DFT results

[PET-MAD-S 1.6 (machine-learned potential)] B4PAsSb2 [Pmm2], at 2 GPa: atomic volume = 15 A^3/atom
[r2SCAN meta-GGA] Zn2Mg2S3Se [P3m1]: atomic volume = 22 A^3/atom
[DFT (PBEsol)] In4N2PSb [Cm]: atomic volume = 22 A^3/atom
[r2SCAN+D3(BJ)] Hf3S4Se2 [P31m]: atomic volume = 23 A^3/atom
[r2SCAN+rVV10] GeO2 [Pna21]: atomic volume = 15 A^3/atom; vs observed: GeO2 (P42/mnm): volume 9.22 Å³/atom (diffraction)
[r2SCAN meta-GGA] half-Heusler LiZnAs [F-43m]: atomic volume = 17 A^3/atom
[PBEsol+D3(BJ)] BiLi4RbCsSb [Pmm2], at 2 GPa: atomic volume = 26 A^3/atom
[SCAN] SnAuMg4 [I422]: atomic volume = 21 A^3/atom
[r2SCAN meta-GGA] NbTaCa2O7 [Cm]: atomic volume = 16 A^3/atom
[DFT (PBEsol)] GaIn5P4As2 [P3m1]: atomic volume = 25 A^3/atom
[DFT (PBEsol)] Zn3Hg2MgS6 [P3m1], at 0.5 GPa: atomic volume = 22 A^3/atom
[PET-OMat-S (machine-learned potential)] BAl3P3Sb [Amm2]: atomic volume = 20 A^3/atom
[r2SCAN+rVV10] TeO2 [Fdd2]: atomic volume = 15 A^3/atom; vs observed: TeO2 (P41212): volume 14.66 Å³/atom (diffraction)
[DFT (PBEsol)] monoclinic Y2O3, +0.75% uniaxial strain along [100]: atomic volume = 14 A^3/atom; vs observed: unstrained Y2O3 (Ia-3): volume 14.81 Å³/atom (diffraction)
[r2SCAN+rVV10] CdSnTe2 [P3m1], -1.5% biaxial strain in the (0001) plane: atomic volume = 36 A^3/atom
[DFT (PBEsol)] GaZrHf [P6_3/mmc]: atomic volume = 19 A^3/atom
[vdW-DF2] SnMgLi2Se4 [P2/m]: atomic volume = 23 A^3/atom
[DFT (PBEsol)] CdLa [R-3m]: atomic volume = 29 A^3/atom; vs observed: CdLa (Pm-3m): volume 29.89 Å³/atom (diffraction)
[r2SCAN meta-GGA] B3N2P [C222], at 6 GPa: atomic volume = 8 A^3/atom
[MACE-MPA-0 (machine-learned potential)] Ag4CaP2 [R-3m]: atomic volume = 19 A^3/atom
[r2SCAN meta-GGA] SnIn3 [Pmmn] (remark: doubtful): atomic volume = 27 A^3/atom
[LAK] AgAu [P4/nmm]: atomic volume = 19 A^3/atom
[r2SCAN+rVV10] NiCN2 [R-3m], -1.5% biaxial strain in the (0001) plane: atomic volume = 9 A^3/atom; vs observed: unstrained NiCN2 (P63/mmc): volume 9.98 Å³/atom (293 K, diffraction)
[SG4] BaLi2Na2P2 [R-3m]: atomic volume = 22 A^3/atom